## IrSbTe (P213)
a Pourbaix diagram (r2SCAN+rVV10, with tabulated energies of ions and oxides) results
largest thermodynamic driving force for aqueous decomposition at pH 13 over the −0.7 to 0.7 V potential window: 0.76 eV per atom

## arsenopyrite-type RuSbTe
a Pourbaix diagram (r2SCAN+rVV10, with tabulated energies of ions and oxides) results
largest thermodynamic driving force for aqueous decomposition at pH 13 over the −0.7 to 0.7 V potential window: 1.05 eV per atom

## beta-KBiSe2
a Pourbaix diagram (r2SCAN+rVV10, with tabulated energies of ions and oxides) results
largest thermodynamic driving force for aqueous decomposition at pH 13 over the −0.7 to 0.7 V potential window: 0.82 eV per atom

## silver antimony telluride (R-3m, No. 166)
a Pourbaix diagram (r2SCAN+rVV10, with tabulated energies of ions and oxides) results
largest thermodynamic driving force for aqueous decomposition at pH 13 over the −0.7 to 0.7 V potential window: 1.17 eV per atom

## KRhSe2 (R-3m)
a Pourbaix diagram (r2SCAN+rVV10, with tabulated energies of ions and oxides) results
largest thermodynamic driving force for aqueous decomposition at pH 13 over the −0.7 to 0.7 V potential window: 0.82 eV per atom